In experiments on SrPo (Fm-3m), the volume is 39.23 Å³/atom (diffraction).
Task: estimate the AFQMC on the volume (with the RPA's size correction) result for strontium polonide in #225.
Answer: volume from auxiliary-field quantum Monte Carlo 39.28 Å3/atom and AFQMC volume correction -2.6 %

In the lab, In2Si2O7 (C2/m) shows a volume of 11.89 Å³/atom (300 K, diffraction).
Q: What does AFQMC on the volume (with the RPA's size correction) give for thortveitite-type indium pyrosilicate?
A: The volume from auxiliary-field quantum Monte Carlo is 11.94 Å3/atom, the AFQMC volume correction is -0.4 % and the AFQMC bulk modulus is 176 GPa.

Q: What does AFQMC on the volume (with the RPA's size correction) give for AgPF6 in Fm-3m?
A: The volume from auxiliary-field quantum Monte Carlo is 16.89 Å3/atom and the AFQMC volume correction is 0.1 %.

In the lab, NaSrAs (P-62m) shows a volume of 27.04 Å³/atom (diffraction).
Task: estimate the AFQMC on the volume (with the RPA's size correction and r2SCAN+rVV10's curve) result for NaSrAs in #189.
Answer: volume from auxiliary-field quantum Monte Carlo 26.88 Å3/atom and AFQMC bulk modulus 38 GPa

In the lab, KAgSe (P4/nmm) shows a volume of 25.84 Å³/atom (diffraction).
Task: estimate the AFQMC on the volume (with the RPA's size correction) result for KAgSe in P4/nmm.
Answer: volume from auxiliary-field quantum Monte Carlo 25.53 Å3/atom and AFQMC volume correction 0.6 %